- rubidium calcium hydride (RbCaH$_3$) (Pm$\bar{3}$m), (001) plane strained biaxially by +2.4%: HSE volume 19 Å³ per atom [observed: unstrained RbCaH3 (Pm-3m): volume 18.80 Å³/atom (diffraction)]
- In$_3$Co (P4$_2$/mnm), (100) plane strained biaxially by -0.8%: GGA-PBEsol volume 20 Å³ per atom [observed: unstrained In3Co (P42/mnm): volume 20.70 Å³/atom (diffraction)]
- C$_6$H$_6$In$_2$F$_2$O$_4$ (P$\bar{1}$), under 1 GPa: PET-OMat-S+D3(BJ) (machine-learned potential) volume 10 Å³ per atom
- Sr$_{10}$N$_4$SeS$_3$ (P1), (010) plane strained biaxially by -3%: HSE03 volume 24 Å³ per atom
- Sn$_2$AuNi$_9$ (P$\bar{3}$m1): GGA-PBEsol volume 12 Å³ per atom
- VNiO$_4$ (C2/m), -1.5% uniaxial strain parallel to [010]: MACE-MPA-0 (machine-learned potential) volume 12 Å³ per atom
- Zn$_4$Cd$_2$MgTe$_7$ (R3m): MACE-MPA-0 (machine-learned potential) volume 32 Å³ per atom
- β-manganese(II) pyrovanadate, (001) plane strained biaxially by -0.8%: PET-OMat-S (machine-learned potential) volume 13 Å³ per atom [observed: unstrained Mn2V2O7 (C2/m): volume 12.85 Å³/atom (diffraction)]
- TaTi$_5$Sb$_2$ (P$\bar{4}$m2): MACE-MPA-0 (machine-learned potential) volume 18 Å³ per atom
- Ga$_2$ZnIr$_2$Co$_2$Cr (P4mm): BEEF-vdW volume 13 Å³ per atom
- InCs$_2$F$_5$ (P4/mmm), (001) plane strained biaxially by -1.5%: GAM volume 24 Å³ per atom
- CuSr$_2$F$_6$ (Cmce): GGA-PBEsol volume 15 Å³ per atom [observed: volume 14.88 Å³/atom (diffraction)]
- Pt$_3$Ta (Fm$\bar{3}$m): HISS volume 16 Å³ per atom [observed: Pt3Ta (Pmmn): volume 15.39 Å³/atom (diffraction)]
- PbHfSc (P4/nmm): r²SCAN volume 24 Å³ per atom
- BiLi (P4/mmm): TPSS volume 23 Å³ per atom
- Cd$_2$Pb$_3$Se$_5$ (R$\bar{3}$m), +1% uniaxial strain parallel to [11$\bar{2}$0]: HSE volume 27 Å³ per atom